First-principles data

Crystal, Symmetry, Case, Method, Remark, Result, experiment
Tl3VSe4, I-43m, -, DFT (PBEsol), -, static relative permittivity 24, -
HfTaWMo, Pm, on the lattice of TiTaWMo, DFT (PBEsol), -, λep 0.629; electron mean free path at 300 K 5.488 nm, -
Pt3PdSi2, C222, -, LDA (VWN), -, N(E) within ~0.2 eV of EF 0.303 states/eV per atom, -
NaAlS2, C2, -, r2SCANh, -, calculated minimum direct energy gap 4.564 eV, -
YCuIn, C2/m, -, DFT (PBEsol), -, heat of formation -0.4 eV/atom, -
Ba2YAuO6, Fm-3m, -, optPBE-vdW, -, heat of formation -2.4 eV/atom, -
EuAg2Zn2, I4/mmm, on the lattice of CaAg2Zn2, DFT (PBEsol), -, lowest zone-centre optic mode frequency (negative when imaginary) 91.97 cm^-1, -
Ga2S2Te, Cc, +1.5% uniaxial strain along [100], DFT-LDA, -, "strain energy Es 1.018 meV per atom; uniaxial stress (+ tensile, − compressive) 0.874 GPa", -
1T-palladium diselenide, -, +2% uniaxial strain along [0001], hybrid DFT (HSE06), -, lowest zone-centre optic mode frequency (negative when imaginary) 151.8 cm^-1, -
Li2CdI4, C2/m, -, DFT (r2SCAN), -, heat of formation -1.2 eV/atom, -
La2AuGe, Fm-3m, on the lattice of La2ZnGe, HISS+SOC, -, calculated energy gap 0.0 eV, -
1T-VSe2, P-3m1, +4.5% shear strain between [1-100] and [11-20], r2SCAN+D3(BJ)+SOC, -, net magnetic moment μ 0.4 μB/atom, -
Mg3InGe8, R-3m, -, DFT (PBEsol), -, cell volume per atom 21 Å³ per atom, -
LiAg2Ge, Fm-3m, -, PET-OMAD-S (machine-learned potential), without LO-TO splitting, ω_max(Γ) 328 cm^-1, -
Zn3SiAl, P6_3mc, on the lattice of Zn3GaAl, DFT-LDA, "doubtful: the k-mesh, or the interpolation on it, may be too coarse", N(E) within ~0.2 eV of EF 0.293 states/eV per atom, -
Ta3InB, Pm-3m, on the lattice of Zr3InB, optB88-vdW, -, calculated energy gap 0.0 eV, -
HfSnS2, R-3m, -, HISS, without LO-TO splitting, ω_max(Γ) 359 cm^-1, -
Ir2In2B, Immm, at 1.5 GPa, MACE-MPA-0 (machine-learned potential), -, cell volume per atom 16 Å³ per atom, -
TaV2C, P6_3/mmc, -, DFT (r2SCAN), -, calculated energy gap 0.0 eV, -
HfTiNi6, P-6m2, -, DFT (PBEsol), without LO-TO splitting, ω_max(Γ) 279 cm^-1, -
Sr2MgMoO6, Fm-3m, -, r2SCAN+D3(BJ), -, static relative permittivity 28, -
HgSnS2, R-3m, -, HISS, -, calculated energy gap 0.0 eV, -
In2B2N3As, Pmm2, -, DFT (r2SCAN), -, N(E) within ~0.2 eV of EF 0.238 states/eV per atom, -
SrCuSi, P-6m2, -, DFT (PBEsol), -, intrinsic resistivity at 300 K 18 uOhm cm, -
BaFeO3, Pm-3m, -, hybrid DFT (HSE06), -, cell volume per atom 12 Å³ per atom, "BaFeO3 (R3m): volume = 13.08 Å³/atom (293 K, diffraction)"
Ga4NP2As, I-42m, +5.4% shear strain between [110] and [001], DD-r2SCANH, -, calculated energy gap 1.4 eV, -
Cs2AgI, P4/mmm, -, rVV10, doubtful: it includes the strain energy of another functional's geometry, heat of formation -0.9 eV/atom, -
Ta4AsP7, P1, -, optB88-vdW, doubtful: it includes the strain energy of another functional's geometry, heat of formation -0.6 eV/atom, -
ScYO3, P2_1/m, -, hybrid DFT (HSE06), -, calculated energy gap 4.9 eV, "ScYO3 (phase not stated): band gap = 5.8 eV (film, co-sputtered on Ge)"
SrCuGa, P4/nmm, on the lattice of SrRhGa, HISS, -, calculated energy gap 0.0 eV, -
Ta3Be2, P4/mbm, -, DFT (r2SCAN), doubtful: it includes the strain energy of another functional's geometry, heat of formation -0.2 eV/atom, -
MgIn2Te4 (magnesium indium telluride), I-42m, -, AM05, doubtful: it includes the strain energy of another functional's geometry, heat of formation -0.4 eV/atom, -